Formula & Space group & System & lab value & Functional & Mean atomic volume [Å³/atom] \\
\hline
ordered Rb$_{0.5}$K$_{0.5}$O & C2/c & - & - & DFT-PBEsol & 20.1 \\
Zr4PdAu & P4/mmm & - & - & optB88-vdW & 20.6 \\
La$_4$Pd$_2$Zn$_2$BC & I4/mmm & +2.4% uniaxial strain along [100] & - & DFT-r2SCAN & 23.5 \\
TaO & R-3m & - & TaO (Fm-3m): volume 10.50 Å³/atom (diffraction) & WC & 10.9 \\